Computed values

crystal; space group; functional; computed band-gap energy [eV]; expt.
monoclinic GdWO4I; C2/m; DFT-r2SCAN; 1.37; -
monoclinic La4IrPt2; C2/m; DFT-r2SCAN; 0.00; -
monoclinic CsGa2P5O16; Pc; DFT-HSE06; 6.72; -
orthorhombic MoCoRh2; Cmcm; DFT-r2SCAN; 0.00; -
orthorhombic Rb2CdSiS4; Fddd; r2SCAN+rVV10; 2.95; -
tetragonal SrMnSbF; P4/nmm; GW (G₀W₀@r2SCAN); 1.55; -
cubic MgTiPdAu; F-43m; DFT-r2SCAN; 0.00; -
orthorhombic La3Rh3Ga2; Cmcm; DFT-r2SCAN; 0.00; -
trigonal CaInPuCl6; P-31c; DFT-HSE06; 3.19; -
rhombohedral Pa2Os3Si; R-3m; DFT-HSE06; 0.00; -
monoclinic Rb2Ba3Br8; C2/m; DFT-HSE06; 5.67; -
trigonal Sr3Hf2TiO9; P-3m1; GW (G₀W₀@r2SCAN); 4.93; -
tetragonal K3SiF7; P4/mbm; DFT-r2SCAN; 7.16; -
BaScSe2F; P4/mmm; DFT-r2SCAN; 1.30; -
trigonal Ca2EuP2; P-3m1; DFT-HSE06; 1.25; -
orthorhombic Cs3ZnI5; Pnma; DFT-HSE06; 4.27; optical gap = 4.33 eV (zero-dimensional halide with isolated ZnI4 tetrahedra, diffuse reflectance)